According to TPSS, Pb<sub>2</sub>Au<sub>3</sub>Sb<sub>3</sub>O<sub>8</sub> in No. 155 has an electronic DOS in a window of about ±0.4 eV centered on the Fermi energy of 0.372 states/eV per atom. At the MACE-MPA-0 (machine-learned potential) level, Cu2H2OS in Pm (+1.6% biaxial strain in the (001) plane, other dimensions held) shows a frequency of the lowest Γ-point optical mode (negative values denote imaginary frequencies) of 74.78 cm-1. At the GGA-PBE level, Mg<sub>3</sub>ZnS<sub>2</sub>Se<sub>2</sub> in No. 139 (+1.5% [100] uniaxial strain) shows a V/N of 19 Å^3/atom. At the WC level, chalcopyrite CuInSe<sub>2</sub> in No. 122 shows a V/N of 25 Å^3/atom. In the lab, CuInSe2 (I-42d) shows a volume of 24.24 Å³/atom (diffraction). At the GGA-PBEsol level, AuSn8Sb in C222 shows a V/N of 27 Å^3/atom. At the SevenNet-0 (machine-learned potential) level, Ni<sub>2</sub>Cu<sub>5</sub> in No. 166 (-2.4% isotropic strain within the (0001) plane) shows a V/N of 11 Å^3/atom. According to PET-OMAD-S (machine-learned potential), Sr<sub>2</sub>AlSbO<sub>6</sub> in No. 225 (pressure: 10 GPa) has a V/N of 11 Å^3/atom. According to LDA, Zr<sub>2</sub>N<sub>2</sub>S in No. 194 (+3% [1-100] uniaxial strain) has a static relative permittivity of 22. According to GFN1-xTB (tight binding), zinc blende GaP in No. 216 (-2% [110] uniaxial strain) has a V/N of 22 Å^3/atom. In the lab, unstrained GaP (F-43m) shows a volume of 20.24 Å³/atom (diffraction). At the r2SCAN+rVV10 level, Cd<sub>2</sub>InP in No. 63 shows a calculated E<sub>g</sub> of 0.0 eV. According to PET-OMAD-S (machine-learned potential), C54 TiSi2 in Fddd (+1.2% uniaxial strain along [100]) has a V/N of 14 Å^3/atom. In the lab, unstrained TiSi2 (Fddd) shows a volume of 14.14 Å³/atom (diffraction). At the HSE06@PBE level, orthorhombic GeS in Pnma (-0.5% biaxial strain in the (100) plane) shows a calculated minimum direct band gap of 1.674 eV. Experimentally, unstrained GeS (Pnma) has a smallest direct gap of 1.59 eV (single crystal, 295 K, photoreflectance).